DFT results

Au2In4GaAl [Amm2]
functional: r2SCAN
density: 8.80 g/cm³
energy above competing phases: 95 meV/atom
cohesive energy: 3.03 eV/atom
states at Fermi level: 0.32 per eV per atom

TbRh2Si2 [I4/mmm]
functional: r2SCAN
formation energy: -1.20 eV/atom

Sr2SF2 [P-3m1]
functional: HSE06
calculated band gap: 4.62 eV

cubic (3C) GaP layer with a thickness of 20 µm and a doping density of 5 × 10¹⁵ cm⁻³
functional: Quantum ESPRESSO (PBE)
breakdown voltage: 134 V
peak field at breakdown: 0.439 MV/cm
field at which electrons ionise 10⁴ times per cm: 0.478 MV/cm
electrons' drift velocity at breakdown: 0.735 10⁷ cm/s

CdBr(107) [I4/mmm]
functional: r2SCAN+rVV10
remark: perhaps lowered by a distortion
surface energy: 0.29 J/m2

PdCu4 [P2_13]
functional: PBE
volume: 13.2 Å³/atom
experiment: PdCu4 (P42/m): volume 12.44 Å³/atom (diffraction)

YBi2O4I(100) [P4/mmm], against: water
functional: HSE06, with the vacuum from r2SCAN+rVV10
ionisation energy by HSE06: 5.52 eV
electron affinity by HSE06: 3.15 eV

DyPdAuSi2(103) [I-4m2]
functional: r2SCAN
surface energy: 1.29 J/m2

ThRu2Be3 [P6/mmm]
functional: r2SCAN
magnetic moment: 0.07 μB/atom

TiFeRuSi [F-43m], (100) surface, no spin
functional: r2SCAN
work function: 3.56 eV

HgGa2SeS3 [P2]
functional: optB86b-vdW
volume: 23.4 Å³/atom

lithium-doped SnO with a dopant concentration of 10^15.8 cm⁻³, annealed at 275 °C after growth at 400 °C, an anion share of 1 and a hydrogen partial pressure of 10^−2.5 bar
functional: VASP (PBEsol with hybrid band edges)
remark: hydrogen from H2 or its compound with the anion, whichever gives it the lower chemical potential
log10 of the holes per cm³: 16.28
log10 of the solubility per cm³: 18.50
supersaturation: -0.389 eV

Na3TlI4 [Pm-3m]
functional: r2SCAN+rVV10
density: 4.50 g/cm³
energy above competing phases: 38 meV/atom
cohesive energy: 2.69 eV/atom

InAs on GaIn3PAs3 at +1% strain, cation first
functional: our DFT code (LDA)
remark: positive if it keeps its carrier in the second material
valence band offset: -0.137 eV
conduction band offset: -0.157 eV

CsSrH3 [Pm-3m], gap: HSE06, wavelength: 589, thickness: 500
functional: an independent-particle absorption spectrum (r2SCAN+rVV10, shifted to HSE06's gap)
Abbe number: 19.1

H–Si5–H (strain ε = +3%, hole density p_s = 2.4×10¹³ cm⁻²)
functional: our DFT code (LDA, charged gate)
Stark shift of the gap: -46 meV
gate voltage: -2.41 V
capacitance-equivalent thickness: 1.72 nm